1. PdReZr2 (Fm-3m): r2SCAN+rVV10 calculated energy gap 0.00 eV
2. MoNa4O5 (P-1): HSE calculated energy gap 4.22 eV
3. FNTh (F-43m): r²SCAN calculated energy gap 3.75 eV; vs measured: FNTh (R-3m): band gap = 3.0 eV (approximate experimental value)
4. BrCs2F5Sn (I4mm): HSE calculated energy gap 5.29 eV
5. CaSbO2I (Cmcm): r²SCAN calculated energy gap 3.08 eV
6. Al4CO4 (Cmc21): HSE calculated energy gap 5.18 eV
7. Ca2ThZrSb2 (P-4m2): r²SCAN calculated energy gap 0.00 eV
8. Bi2Br3Cl3 (P3): HSE06+D3 calculated energy gap 4.21 eV
9. Cs2InLi3O4 (Ibam): r²SCAN calculated energy gap 3.53 eV
10. CaIr3P2 (Imma): r²SCAN calculated energy gap 0.00 eV
11. InNaO7P2 (P2_1/c): evGW0 calculated energy gap 7.87 eV
12. BaSrTe2 (R-3m): r2SCAN+rVV10 calculated energy gap 1.94 eV
13. AlInS3 (Cmc2_1): HSE calculated energy gap 3.18 eV
14. Bi2Hf4NaOs (I4/mcm): r²SCAN calculated energy gap 0.00 eV
15. BLiO4Si (I-4): DD-r2SCANH calculated energy gap 11.03 eV
16. LiLuO2 (I4_1/amd): HSE calculated energy gap 5.92 eV
17. PdRhTe2 (P-3m1): r²SCAN calculated energy gap 0.00 eV
18. matlockite-type BrFPb: DD-r2SCANH with spin-orbit coupling calculated energy gap 3.89 eV
19. NaSbAsF7 (P1): GW (G0W0@r2SCAN) calculated energy gap 7.88 eV
20. NNiPTh (P4/nmm): r²SCAN calculated energy gap 0.00 eV
21. Mg2PoTe (I-42d): evGW0 calculated energy gap 3.14 eV
22. parascandolaite (F3KMg): r2SCAN+rVV10 calculated energy gap 8.33 eV
23. Ru3SiP (P3m1): r²SCAN calculated energy gap 0.00 eV
24. Th2N2Te (I4/mmm): r2SCAN+rVV10 calculated energy gap 1.98 eV